Compound	Symmetry	Method	Computed largest Eg near the Fermi energy [eV]	Computed electronic gap between occupied and empty levels [eV]	lab value
1T-HfS2	P-3m1	PBE+D3(BJ)	0.849	0.849	band gap 2.01 eV (CdI2-type layered hexagonal, single crystal, 300 K, optical absorption)